Simulation summary

Experimentally, ZrSi (Pnma) has a = 6.968, b = 3.778, c = 5.291 Å (diffraction, on the paper's own axes). With r2SCANh, we obtain for alpha-ZrSi a lattice constant a of 6.989 Å, a lattice constant b of 3.794 Å and a lattice constant c of 5.301 Å.